Calculated properties

We ran HSE06+D3 on As2SSe2 in R-3m and found that its mass density is 5.157 g cm⁻³, its mean nearest-neighbor separation is 2.602 Å, its cell parameter a is 3.689 Å, its c lattice constant is 27.85 Å and its average distance from the As site to its 6 nearest neighbors is 2.631 Å. When zinc-blende Si0.5Ge0.5 in F-43m (at 1.5 GPa) is calculated with WC, the cell volume per atom is 21.4 Å3/atom. In the lab, unstrained NbO (Pm-3m) shows a volume of 12.44 Å³/atom (diffraction). We ran HSE06 hybrid DFT on niobium(II) oxide in Pm-3m (+1% uniaxial strain along [111]) and found that its cell volume per atom is 12.4 Å3/atom. We ran PBE0 on Bi4CdZnSr4 in Cm (+1.2% biaxial strain in the (001) plane) and found that its calculated lowest direct bandgap is 0.910 eV, its strain energy Es is 1.868 meV/atom and its mean in-plane stress σ∥ (positive = tensile) is 0.712 GPa.